tetragonal iron hafnium silicide Fe4HfSi3 (P4/mmm), -1% biaxial strain in the (001) plane / SCAN / volume 11.1 Å³/atom
Mg4AlSn (P4/mmm) / rVV10 / formation energy -0.01 eV/atom
tetragonal TiTa5Pt2 intermetallic (P-4m2) / MACE-MPA-0 (machine-learned potential) / elastic constant C44 85.33 GPa / Poisson's ratio (Hill average) 0.334 / longitudinal speed of sound in a polycrystal 4.935 km/s / transverse speed of sound in a polycrystal 2.465 km/s / elastic Debye temperature 320.4 K
rhombohedral vanadium(IV) telluride (R3m) / DFT (LDA) (remark: without LO-TO splitting) / highest zone-center phonon frequency 287 cm-1
IrN2 (P21/c), +0.75% uniaxial strain along [100] / B3LYP+SOC (remark: without LO-TO splitting) / highest zone-center phonon frequency 897 cm-1
tetragonal BaSrLaCa3 intermetallic (I4/mmm) / DFT-r2SCAN / density of states within about 0.4 eV of the Fermi level 1.453 states/eV per atom / highest zone-centre vibration of the computed cell 146.3 cm⁻¹ / energy of mixing from BaSr2Ca3 and BaLa2Ca3 in the P4/mmm structure 25.53 meV/atom
alpha-PtO2 (P-3m1) / HSE06+D3 (remark: without LO-TO splitting) / highest zone-center phonon frequency 611 cm-1; vs measured: highest zone-centre phonon = 560 cm⁻¹ (α, Eg, highest of Raman-active modes only, Raman scattering)
CuBC4N4 (P-43m), +2.4% biaxial strain in the (111) plane, other dimensions held / DFT-r2SCAN / mean distance to the nearest neighbour 1.283 Å / shortest distance from B to its first shell of neighbours 1.601 Å / longest distance from B to its first shell of neighbours 1.603 Å
orthorhombic Al3P2As (Imm2) / DFT-r2SCAN / formation energy -0.71 eV/atom
orthorhombic calcium magnesium sulfide CaMg2S3 (Immm) / SCAN+rVV10 / volume 19.3 Å³/atom
tetragonal RuCu7 intermetallic (P4/mmm) / DFT-r2SCAN / formation energy 0.15 eV/atom
high-pressure clinoenstatite (magnesium metasilicate) (C2/c), at 2 GPa / PET-MAD-S 1.6 (machine-learned potential) (remark: without LO-TO splitting) / highest zone-center phonon frequency 1054 cm-1; vs measured: MgSiO3 (R-3) at ambient pressure: highest zone-centre phonon = 802 cm⁻¹ (powder, 293 K, Raman spectroscopy)
monoclinic AgBS2 (P2_1) / DFT-PBEsol / static dielectric constant 9.4
rhombohedral gallium aluminum oxide GaAlO3 (R3c) / DFT-r2SCAN / volume 9.1 Å³/atom
rhombohedral rubidium niobate (R3m) / DFT (LDA) / formation energy -3.02 eV/atom
Sc4PdAg3 (P4/mmm) / AM05 / computed band gap 0.00 eV
rhombohedral scandium zinc gallium oxide ScZn3GaO6 (R3m) / DFT-r2SCAN / lowest optical phonon at the zone centre (negative if imaginary) 61.22 cm⁻¹ / mean lattice thermal conductivity at 300 K 19.01 W/(m K) / lattice thermal conductivity across the c axis at 300 K 23.90 W/(m K) / mean lattice thermal conductivity at 300 K with a single isotope of each element 19.88 W/(m K)
cubic hafnium oxide Hf4O (Pm-3m) / DFT-HSE06 / bulk modulus 145 GPa
tetragonal V4CrFe intermetallic (P4/mmm), -1% biaxial strain in the (001) plane / DFT-r2SCAN / strain normal to the (001) plane 0.800 %
tetragonal CsK2Au3 intermetallic (P4/mmm) / DFT-r2SCAN / formation energy -0.33 eV/atom
hexagonal AuZn5 intermetallic (P-62m), at 5 GPa / DFT-r2SCAN / volume 13.9 Å³/atom
orthorhombic MgZn3S2Se2 (Fmm2), on the lattice of MgCd3S2Se2 / PET-OMat-S (machine-learned potential) (remark: without LO-TO splitting) / highest zone-center phonon frequency 234 cm-1
trigonal beryllium mercury zinc oxide Be2HgZn3O6 (P3m1) / DFT-PBEsol / bulk modulus 145 GPa
tetragonal yttrium oxytelluride (I4/mmm), -1.6% biaxial strain in the (110) plane / DFT-r2SCAN / energy relative to the unstrained cell 5.897 meV/atom / mean in-plane stress, positive in tension -3.005 GPa
tetragonal lanthanum copper nitride LaCuN (P4/nmm) / HISS / density of states within about 0.2 eV of the Fermi level 0.203 states/eV per atom
Ta4Nb2MoW5 (I4mm) / r2SCAN+SOC (remark: doubtful: it includes the strain energy of another functional's geometry) / energy of mixing from Ta2NbMo3 and Ta2NbW3 in the P4/mmm structure 0.038 meV/atom
trigonal hafnium zirconium titanium selenide Hf2ZrTiSe8 (P3m1) / DFT (LDA) (remark: doubtful: it includes the strain energy of another functional's geometry) / formation energy -1.26 eV/atom
tetragonal Rb5AgO2Te (P4/mmm) / GAM (remark: doubtful) / mean electronic relative permittivity 3.543 / long-wavelength refractive index (mean over directions) 1.882
orthorhombic Fe2Rh4SnPb intermetallic (Cmmm) / DFT-r2SCAN / density of states within about 0.4 eV of the Fermi level 0.468 states/eV per atom / spin polarisation near the Fermi level -40.88 % / highest zone-centre vibration of the computed cell 224.9 cm⁻¹ / largest spin moment on one atom 3.401 μB / energy of mixing from FeRh2Sn and FeRh2Pb in the I4/mmm structure 2.331 meV/atom
cubic MnRh2Ga intermetallic (Fm-3m), +1.5% uniaxial strain along [001] / DFT-PBEsol (remark: without LO-TO splitting) / highest zone-center phonon frequency 240 cm-1
half-Heusler YPdSb, -2.4% biaxial strain in the (001) plane / r2SCAN+SOC / volume 23.1 Å³/atom
tetragonal magnesium cobalt germanide MgCoGe (P4/nmm), +1.5% biaxial strain in the (001) plane / rev-vdW-DF2 / density of states within about 0.2 eV of the Fermi level 0.732 states/eV per atom / energy relative to the unstrained cell 3.470 meV/atom / mean in-plane stress, positive in tension 2.225 GPa